First-principles data

- Cd1 Pb2 Sn3 Te6 (space group No. 123), +0.5% axial strain in the [110] direction: MACE-MPA-0 (machine-learned potential) volume per atom 33.2 A^3/atom
- Ge3 Sb4 (space group No. 176): DFT-PBE (remark: doubtful: it includes the strain energy of another functional's geometry) formation energy per atom 0.26 eV/atom
- Ge1 Hf2 O8 Si1 (space group No. 82), (110) plane strained biaxially by -1.5%: DFT-PBE unit-cell edge length c 10.40 Å, calculated density 8.075 g/cm^3, average distance from each atom to its closest neighbor 1.790 Å, shortest Ge–neighbor distance in the first coordination shell 1.778 Å, longest Ge–X distance (X = first-shell neighbor) 1.784 Å, (110) out-of-plane strain 1.248 %
- Hf1 Se6 Sn1 Zr1, two-dimensional structure: DFT-PBE formation energy per atom -0.96 eV/atom
- Al1 B1 N2 (space group No. 8), 12 GPa: HSE06@PBE theoretical energy band gap 3.57 eV
- Ga1 In3 Se4, two-dimensional structure, ε_biax = +2% in plane: GLLB-SC theoretical energy band gap 2.35 eV
- Mo1 Te2, two-dimensional structure, ε_biax = +0.5% in plane: DFT (LDA) conduction band minimum below the vacuum level 3.98 eV
- monoclinic Ba2BiTaO6, (001) plane strained biaxially by +0.5%: optB88-vdW theoretical energy band gap 2.59 eV; vs measured: Ba2BiTaO6 (R-3): band gap 3.2 eV (film, 40 nm, optical absorption)
- CuTaO3 (space group R-3c): DFT (LDA) volume per atom 10.6 A^3/atom
- C1 Hf1 Mo1 (space group No. 156): SevenNet-l3i5 (machine-learned potential) lowest zone-center optical phonon frequency (negative if imaginary) 140.9 cm^-1
- W3MoO12 (space group Pmm2), +0.75% biaxial strain in the (001) plane: PET-MAD-S 1.6 (machine-learned potential) volume per atom 14.1 A^3/atom
- Pb1 S2 Sn1 (space group No. 123), constrained to the PbSnSe2 lattice: DFT-PBE second-order elastic constant C44 20.77 GPa, Poisson's ratio (Voigt–Reuss–Hill average) 0.203, longitudinal sound speed in the polycrystalline material 3.440 km s⁻¹, transverse elastic wave velocity in the polycrystal 2.099 km s⁻¹, elastic Debye temperature θ_D 225.1 K